Compound, Space group, Case, measured, Functional, Result
SnGeO4, Cmmm, -, -, PBEsol+U, Hill shear modulus 105.0 GPa; isotropic Young's modulus in the Voigt–Reuss–Hill (VRH) scheme 271.4 GPa
Sc2CaHfO6, No. 146, -, -, SevenNet-l3i5 (machine-learned potential), Hill shear modulus 67.85 GPa; isotropic Young's modulus in the Voigt–Reuss–Hill (VRH) scheme 176.8 GPa; C11 270.5 GPa; C12 130.8 GPa; C13 90.92 GPa; C33 205.6 GPa
TaVB2, R-3m, -, -, PET-OMat-S (machine-learned potential), Hill shear modulus 145.1 GPa; isotropic Young's modulus in the Voigt–Reuss–Hill (VRH) scheme 361.6 GPa; C11 424.3 GPa; C12 129.8 GPa; C13 165.4 GPa; C33 370.5 GPa
wurtzite BP, -, -, "BP (F-43m): shear modulus 136 GPa, Young's modulus 324 GPa", PBEsol, Hill shear modulus 163.7 GPa; isotropic Young's modulus in the Voigt–Reuss–Hill (VRH) scheme 371.7 GPa; C11 412.7 GPa; C12 63.41 GPa; C13 28.17 GPa
Mg6WSeO12, No. 148, -, -, PET-OMAD-S (machine-learned potential), Hill shear modulus 75.23 GPa; isotropic Young's modulus in the Voigt–Reuss–Hill (VRH) scheme 191.4 GPa; C11 246.4 GPa; C12 86.14 GPa; C13 91.92 GPa; C33 226.5 GPa
CaMg2Bi2, P-3m1, -, -, r2SCAN, Hill shear modulus 25.60 GPa; isotropic Young's modulus in the Voigt–Reuss–Hill (VRH) scheme 62.55 GPa; C11 74.93 GPa; C12 25.22 GPa; C13 18.11 GPa
YIn5N6, No. 10, -, -, PET-OMAD-S (machine-learned potential), Hill shear modulus 91.50 GPa; isotropic Young's modulus in the Voigt–Reuss–Hill (VRH) scheme 230.7 GPa
2H-SiGe, -, -, -, MACE-MPA-0 (machine-learned potential), Hill shear modulus 46.43 GPa; isotropic Young's modulus in the Voigt–Reuss–Hill (VRH) scheme 116.0 GPa; C11 139.2 GPa; C12 52.43 GPa; C13 35.41 GPa; C33 170.1 GPa
Al3GaSe6, No. 146, -, -, MACE-MPA-0+D3(BJ) (machine-learned potential), Hill shear modulus 30.17 GPa; isotropic Young's modulus in the Voigt–Reuss–Hill (VRH) scheme 80.04 GPa; C11 126.8 GPa; C12 62.34 GPa; C13 45.84 GPa; C33 131.0 GPa
Al3PAs2, No. 119, cell parameters taken from Ga3PAs2, -, SevenNet-l3i5 (machine-learned potential), Hill shear modulus 34.57 GPa; isotropic Young's modulus in the Voigt–Reuss–Hill (VRH) scheme 89.32 GPa; C11 125.2 GPa; C12 32.51 GPa; C13 56.35 GPa; C33 102.9 GPa
InGaO3, No. 155, -, -, MACE-MPA-0 (machine-learned potential), Hill shear modulus 71.91 GPa; isotropic Young's modulus in the Voigt–Reuss–Hill (VRH) scheme 189.5 GPa; C11 293.1 GPa; C12 147.8 GPa; C13 109.1 GPa; C33 254.1 GPa
cubic CsPbCl3, Pm-3m, -, "shear modulus 5.67 GPa (cubic perovskite, 323 K, Hill average of single-crystal constants, pulse ultrasonic elastic constants), C44 5.04 GPa (by ultrasound), Poisson's ratio 0.373 (cubic perovskite, 323 K, Hill average of single-crystal constants, pulse ultrasonic elastic constants)", MACE-MPA-0 (machine-learned potential), Hill shear modulus 9.86 GPa; isotropic Young's modulus in the Voigt–Reuss–Hill (VRH) scheme 25.65 GPa; C11 45.59 GPa; C12 9.34 GPa; C44 6.40 GPa; Poisson's ratio (Hill) 0.300
YSc4GaN6, Cmmm, -, -, PET-MAD-S 1.6 (machine-learned potential), Hill shear modulus 140.2 GPa; isotropic Young's modulus in the Voigt–Reuss–Hill (VRH) scheme 335.9 GPa; Poisson's ratio (Hill) 0.198; longitudinal wave speed c_L in a polycrystal 8.625 km/s; polycrystalline transverse sound velocity 5.291 km/s; θ_D from elastic constants 766.4 K
rutile TiO2, No. 136, -, "shear modulus 112.4 GPa (rutile, 298 K, isotropic average), Young's modulus 277 GPa (rutile), C11 284.2 GPa (rutile, single crystal, 100 K), C12 177.96 GPa (rutile, single crystal, 298 K), C13 147 GPa (single crystal, 300 K), C33 483.95 GPa (rutile, single crystal, 298 K)", MACE-MPA-0 (machine-learned potential), Hill shear modulus 103.6 GPa; isotropic Young's modulus in the Voigt–Reuss–Hill (VRH) scheme 264.8 GPa; C11 248.1 GPa; C12 166.8 GPa; C13 139.0 GPa; C33 436.9 GPa
Mg4CdZnO6, No. 164, -, -, PET-OMat-S (machine-learned potential), Hill shear modulus 74.24 GPa; isotropic Young's modulus in the Voigt–Reuss–Hill (VRH) scheme 190.1 GPa; C11 261.3 GPa; C12 91.09 GPa; C13 75.34 GPa; C33 290.9 GPa
HfPt2NiSi4, No. 6, -, -, PET-OMat-S (machine-learned potential), Hill shear modulus 34.48 GPa; isotropic Young's modulus in the Voigt–Reuss–Hill (VRH) scheme 95.67 GPa; Poisson's ratio (Hill) 0.387; longitudinal wave speed c_L in a polycrystal 4.352 km/s; polycrystalline transverse sound velocity 1.866 km/s; θ_D from elastic constants 251.7 K